Computed values

DFT-r2SCAN run on cubic LiMgRhSn (space group F-43m), (111) surface plane finished: surface energy σ = 0.93 J m⁻²
DFT-HSE06 run on RbAuCl3 (space group C2/m) finished: calculated energy gap = 2.27 eV
VASP (PBEsol with hybrid band edges) run on BAs doped to 10^17 cm⁻³ with beryllium and grown at 900 °C with the anion chemical potential a fraction 0.5 of the way from the anion-poor to the anion-rich limit (remark: in holes, at the solubility limit) finished: log₁₀(doping limit/cm⁻³) = 19.22
DFT-r2SCAN run on cubic RbCaH3 (space group Pm-3m) finished: hydrogenic donor binding energy = 112.71 meV, donor Bohr radius = 6.7 Å, static dielectric constant for point-charge screening = 9.7
BEEF-vdW run on tetragonal TiCoGa4Al (space group P4/mmm) finished: total magnetic moment per atom = 0.00 μB/atom
DFT-PBE run on CrB-type LaGa finished: ΔHf = -0.59 eV/atom
DFT-r2SCAN run on C15 CaIr2 (space group Fd-3m) finished: ΔHf = -0.53 eV/atom
DFT-r2SCAN run on monoclinic TlHf2ZrS6 (space group Cm), (001) surface plane finished: surface energy σ = 0.11 J m⁻²
r2SCAN+rVV10 run on trigonal NaLiTiF6 (space group P312) finished: ΔHf = -3.51 eV/atom
DFT-PBE run on NdNiSb (space group P63/mmc) (remark: 4f levels left out) finished: calculated energy gap = 0.00 eV
Our DFT code (PBEsol) run on HfO2: monoclinic HfO2 with 1 O and 2 Ta added, and 2 Hf removed, in charge state +1, structure 8ec7c3 finished: energy referenced to the starting point = -1.98 eV
DFT-r2SCAN run on NdNi2Sb2 (space group P4/nmm) (remark: 4f levels left out) finished: calculated energy gap = 0.00 eV
DFT-r2SCAN run on tetragonal AcRuSi3 (space group I4mm), (101) surface plane finished: surface energy σ = 1.47 J m⁻²
DFT-r2SCAN run on rhombohedral Ca3Mg2Sb2Te2 (space group R-3m) finished: total magnetic moment per atom = 0.00 μB/atom
DFT-PBE run on hexagonal NaW2P3 (space group P63/mmc) finished: volume per atom = 16.8 Å³ per atom
DFT-r2SCAN run on orthorhombic Sc3FeC4 (space group Immm), spin polarization neglected finished: volume per atom = 11.0 Å³ per atom [experiment: Sc3FeC4 (Immm): volume = 11.16 Å³/atom (293 K, diffraction)]
Our DFT code (r2SCAN) run on diamond (C) containing 10^17.4 B atoms/cm³ after growth at 830 °C (remark: in holes, at the solubility limit) finished: log₁₀(doping limit/cm⁻³) = 17.19
DFT-r2SCAN run on monoclinic Ca2AuSi (space group C2/m) finished: total magnetic moment per atom = 0.00 μB/atom
r2SCAN+rVV10 run on rhombohedral CeNH (space group R-3m), (0001) surface plane finished: surface energy σ = 0.65 J m⁻²
DFT-r2SCAN run on NaLaS2 (space group P2/m) finished: lowest antisite pair formation energy = 0.10 eV
DFT-r2SCAN run on orthorhombic Ca2Si, (001) surface plane finished: surface energy σ = 0.74 J m⁻²
HSE (32% exact exchange) run on germanium-doped Al40Ga6B2N48 subjected to −1.5% strain finished: energy above the composition-weighted average of the unstrained binaries = 103 meV per cation
DFT-r2SCAN run on orthorhombic Y2Ru2Al (space group Cmmm) finished: total magnetic moment per atom = 0.00 μB/atom
DFT-HSE06 run on orthorhombic K3TeCl (space group Pnma) finished: calculated minimum direct band gap = 2.84 eV